DFT results

When TaAuCoCd (I-4m2) is calculated with DFT (r2SCAN), the calculated Eg is 0.0 eV. When monoclinic HfTe4Ti (C2/m) is calculated with r2SCAN+D3(BJ), the ρ is 7.062 g/cm³, the ⟨dNN⟩ is 2.803 Å, the lattice constant a is 14.89 Å, the unit cell dimension b is 3.874 Å, the lattice constant c is 6.721 Å and the angle β between the conventional lattice vectors a and c is 116.7 °. We ran TASK on hexagonal LiO2Ta (P63/mmc) and found that its calculated Eg is 2.3 eV. We ran AM05 on BaSrO4 (P-1) (2 + 2 superlattice) (remark: doubtful) and found that its harmonic average of the effective mass of holes over crystal directions is 3.889 m_e. When tetragonal CoIrNb2Si2 (P-4m2) (1 + 1 superlattice) is calculated with RPA@r2SCAN, the heat of formation is -0.6 eV per atom. We ran DFT (r2SCAN) on orthorhombic PbRh10Sn (Cmmm) (2 + 2 superlattice) and found that its atomic volume is 15 Å³/atom. We ran hybrid DFT (HSE06) on SrCdSb2 (P4/nmm) and found that its atomic volume is 30 Å³/atom. We ran hybrid DFT (HSE06) on tetragonal SSeZn2 (P-4m2) (2 + 2 superlattice) and found that its effective mass of electrons is 0.16 m_e. We ran DFT-PBEsol on tetragonal AgCo2Sn (P4/mmm) and found that its heat of formation is 0.2 eV per atom. When tetragonal Ba2Ge4NiPtRu2 (P-4m2) (2 + 2 superlattice) is calculated with DFT (r2SCAN), the heat of formation is -0.6 eV per atom. When hexagonal Co2GeMn2Si (P-6m2) (1 + 1 superlattice) is calculated with HSEsol, the calculated Eg is 0.0 eV. When Co10CuPd (P-6m2) (1 + 1 superlattice) is calculated with EAM (force field), the atomic volume is 12 Å³/atom. When tetragonal CoIr2Mn (P4/mmm) is calculated with r2SCAN+rVV10 (remark: doubtful), the elastic stiffness constant C13 is 195.7 GPa, the elastic stiffness constant C33 is 350.0 GPa, the elastic stiffness constant C44 is 177.4 GPa, the max. atomic spin moment ms is 3.463 μ_B, the element-resolved orbital moment for the most magnetic element is 0.045 μ_B and the Voigt-Reuss-Hill Poisson ratio ν_VRH is 0.261. We ran DFT-PBEsol on CsBrCl2 (R-3m) and found that its effective mass of electrons is 0.89 m_e. When monoclinic Al2AsPRb2 (P2/m) (1 + 1 superlattice) is calculated with B3PW91, the calculated Eg is 1.5 eV. We ran r2SCAN+D3(BJ) on trigonal Br3Cl3HfTi (P31m) (3 + 3 superlattice) (remark: doubtful: the k-mesh, or the interpolation on it, may be too coarse) and found that its total magnetic moment per atom is 0.1 μB/atom. When orthorhombic Cd2GaMg (Cmcm) is calculated with DFT (r2SCAN) (remark: doubtful: it includes the strain energy of another functional's geometry), the heat of formation is 0.0 eV per atom. When TaSeS (R-3m) (4 + 4 superlattice) is calculated with r2SCAN+D3(BJ), the atomic volume is 21 Å³/atom. When In2BrCl (P4/mmm) (1 + 1 superlattice) is calculated with HISS, the harmonic average of the effective mass of holes over crystal directions is 0.288 m_e. When cubic FeLiSnTa (F-43m) is calculated with HLE16, the effective mass of electrons is 0.44 m_e. We ran DFT-PBEsol on Pt2Pd2Fe3Co3 (Pmn21) (2 + 2 superlattice) and found that its atomic volume is 13 Å³/atom. We ran DFT (r2SCAN) on PtMn4 (I4/m) (remark: not the ground state; doubtful) and found that its ⟨dNN⟩ is 2.379 Å, its lattice constant a is 5.658 Å, its lattice constant c is 3.587 Å and its average distance from Mn to its 12 nearest neighbors is 2.527 Å. When HfIrSi (Pnma) is calculated with vdW-DF3-opt2 (remark: doubtful: it includes the strain energy of another functional's geometry), the heat of formation is -1.1 eV per atom. We ran hybrid DFT (HSE06) on rhombohedral LaNOSr (R3m) and found that its ρ is 5.907 g/cm³, its ⟨dNN⟩ is 2.541 Å, its lattice constant a is 3.710 Å, its lattice constant c is 18.15 Å and its average distance from Sr to its 6 nearest neighbors is 2.686 Å. We ran DFT-PBEsol on Pt2Mg3Ag3 (R-3m) (1 + 1 superlattice) and found that its calculated Eg is 0.0 eV. We ran HISS on Co2Cu3Pd3 (Pmmm) (1 + 1 superlattice) and found that its total magnetic moment per atom is 0.6 μB/atom. We ran HSE12s on a sheet of Sb2S2Te (two layers, parallel, S over Sb) and found that its electron affinity (EA) is 4.8 eV. As measured, C2La (I4/mmm) has a band gap of 0 eV (a metal, no gap). When alpha-C2La is calculated with DFT (r2SCAN), the calculated Eg is 0.0 eV. When CdTeSe2 (C2/m) is calculated with DFT (LDA), the D(E) averaged from about 0.4 eV below to about 0.4 eV above EF is 0.233 states/eV per atom. When tetragonal Ba2Cu3MgSb4 (P-4m2) is calculated with DFT (r2SCAN), the calculated Eg is 0.0 eV. We ran SevenNet-0 (machine-learned potential) on tetragonal CoMnN2 (P-4m2) (2 + 2 superlattice) and found that its heat of formation is -0.1 eV per atom. We ran DFT (r2SCAN) on trigonal AgBi2HgSr2 (P3m1) (1 + 1 superlattice) (remark: doubtful: it relaxed to a cell whose proportions differ from the given one's by over 8%) and found that its D(E) averaged from about 0.4 eV below to about 0.4 eV above EF is 0.389 states/eV per atom and its Γ-point frequency of the computational cell's topmost phonon branch is 127.1 cm-1.